Task: estimate the PBE result for LiGeTaO5 (space group C2/c).
Answer: volume per atom 12.9 Å³/atom
Experimentally, LiGeTaO5 (C2/c) has a volume of 12.53 Å³/atom (293 K, diffraction).

Task: estimate the r2SCAN result for VMn6Ge6 (space group Immm).
Answer: volume per atom 13.9 Å³/atom

Q: What does r2SCAN give for BaH₆MnV (space group No. 46)?
A: The volume per atom is 10.8 Å³/atom.

Q: What does r2SCAN+U give for CaFeO₄ (space group No. 141)?
A: The volume per atom is 13.6 Å³/atom.

Task: estimate the r2SCAN result for CsTaTe₃ (space group No. 194).
Answer: volume per atom 37.4 Å³/atom

Q: What does r2SCAN give for Mn3PtC (space group Pm-3m)?
A: The volume per atom is 12.7 Å³/atom.

Q: What does HSE06 give for RbWF7 (space group R3m)?
A: The volume per atom is 22.4 Å³/atom.

Task: estimate the r2SCAN result for B₂Be₂HfTa (space group No. 194).
Answer: volume per atom 10.5 Å³/atom

Task: estimate the r2SCAN result for As₄Ta₅ (space group No. 87).
Answer: volume per atom 18.5 Å³/atom
Experiment gives As4Ta5 (I4/m) a volume of 18.29 Å³/atom (diffraction).

Task: estimate the r2SCAN+rVV10 result for CdCl₆Cs₂Pd (space group No. 139).
Answer: volume per atom 28.1 Å³/atom

Task: estimate the r2SCAN result for AsFe₃ (space group No. 225).
Answer: volume per atom 12.1 Å³/atom

Q: What does r2SCAN+rVV10 give for CsS₃U (space group No. 194)?
A: The volume per atom is 31.9 Å³/atom.

Q: What does r2SCAN+U give for F₅MoRbTe (space group No. 2)?
A: The volume per atom is 19.3 Å³/atom.

Q: What does r2SCAN give for Ni₃S₄Se₂ (space group No. 14)?
A: The volume per atom is 18.4 Å³/atom.

Q: What does r2SCAN give for ilmenite-type NiMnO3 (space group R-3)?
A: The volume per atom is 9.3 Å³/atom.

Task: estimate the r2SCAN result for CuF₄Rb (space group No. 71).
Answer: volume per atom 16.5 Å³/atom